Simulation summary

Sc4CSeS2 (No. 2) / r2SCAN meta-GGA / enthalpy of formation -1.82 eV per atom
NiPt2Co3Fe2 (No. 119) / GGA-PBEsol / total magnetic moment per atom 1.49 Bohr magnetons per atom
SnAg2CaTe4 (No. 121) / evGW0@r²SCAN / calculated energy gap 1.56 eV
Co2La2Si (No. 166) / r2SCAN meta-GGA / average DOS within approximately ±0.2 eV of the Fermi level 1.021 states/eV per atom
TlLiO (No. 59) / MACE-MPA-0 (machine-learned potential) (remark: doubtful: it relaxed to a cell whose proportions differ from the given one's by over 8%) / softest optical mode frequency at q = 0 (negative if unstable) 27.05 cm⁻¹
Ti2Co2Cu2GaAl (P-4m2) / SevenNet-l3i5 (machine-learned potential) (remark: doubtful: it relaxed to a cell whose proportions differ from the given one's by over 8%) / elastic constant C44 62.86 GPa / ν_H 0.405 / aggregate compressional wave velocity V_P 5.160 km s⁻¹ / v_t (polycrystal) 2.062 km s⁻¹ / Θ_D (elastic) 296.8 K
CrPt6Au (P4/mmm), spins alternating (001) planes / r2SCAN meta-GGA / total magnetic moment per atom 0.00 Bohr magnetons per atom
AlB2-type CrB2, (0001) in-plane biaxial strain of +2% / AM05 / total magnetic moment per atom 0.07 Bohr magnetons per atom
Ga2InAg3Se6 (No. 82) / MN15 / calculated minimum direct band gap 2.310 eV
AlRbS2 (No. 84) / TASK / calculated minimum direct band gap 5.939 eV
Co3MoSi5 (No. 156) / AM05 / average DOS within approximately ±0.2 eV of the Fermi level 0.226 states/eV per atom
Ta4BaC6 (No. 123), uniaxial [110] strain of -1% / r2SCAN meta-GGA / lattice parameter along the a axis 4.271 Å / c-axis lattice parameter 9.125 Å / D_calc 9.309 g/cm³ / average nearest-neighbour interatomic distance 2.185 Å / shortest bond length from Ba to its first coordination sphere 2.994 Å / d_max from Ba to its first coordination shell 3.228 Å
Co2Ca2O5 (No. 9) / PBE+U / volume per atom 12.4 A^3/atom; vs measured: Co2Ca2O5 (Pbcm): volume = 11.94 Å³/atom (100 K, diffraction)
RbSbF4 (No. 5), in the CsSbF4 lattice / r2SCAN meta-GGA / Θ_D (elastic) 138.4 K
Zn2Pd8Sb (No. 12) / GGA-PBEsol / average DOS within approximately ±0.4 eV of the Fermi level 0.480 states/eV per atom
Ga2PdCo2IrMn2 (No. 115) / r2SCAN meta-GGA / average DOS within approximately ±0.2 eV of the Fermi level 0.338 states/eV per atom / near-E_F spin polarization 21.69 % / largest local spin magnetic moment μ_spin 3.563 μB
Mn2VSi (No. 123), +3% (001) biaxial strain, out-of-plane dimension fixed / vdW-DF2 / average DOS within approximately ±0.2 eV of the Fermi level 0.757 states/eV per atom / average electron speed at the Fermi level 2.184 10⁵ m/s / near-E_F spin polarization -81.04 % / largest local spin magnetic moment μ_spin 0.675 μB / E_MAE (easy axis > 0) -0.012 meV atom⁻¹ / E_MCA/V (easy axis positive) -0.157 MJ/m³
CuAgCo6 (No. 12) / GGA-PBEsol / volume per atom 11.3 A^3/atom
Sn6CuAu3Ni2 (No. 163), P = 12 GPa / r2SCAN meta-GGA / lattice parameter along the a axis 6.966 Å / c-axis lattice parameter 10.36 Å / D_calc 11.32 g/cm³ / average nearest-neighbour interatomic distance 2.556 Å / shortest bond length from Sn to its first coordination sphere 2.550 Å / d_max from Sn to its first coordination shell 2.773 Å
Cr2MnSiSe6 (No. 146) / MACE-MPA-0 (machine-learned potential) / enthalpy of formation -0.41 eV per atom
Ni3PtGe4 (No. 6) / GGA-PBEsol / average DOS within approximately ±0.2 eV of the Fermi level 0.317 states/eV per atom
CoHf4Zr (No. 123) / r2SCAN meta-GGA / volume per atom 20.0 A^3/atom
Lu6O3N2 (No. 12) / r2SCAN meta-GGA / lattice parameter along the a axis 5.774 Å / b lattice parameter 9.982 Å / c-axis lattice parameter 5.766 Å / D_calc 11.93 g/cm³ / average nearest-neighbour interatomic distance 2.305 Å / conventional unit cell angle β 109.4 deg
CaLaSe2 (P4/mmm), -0.75% biaxial strain in the (001) plane / GGA-PBEsol / volume per atom 26.1 A^3/atom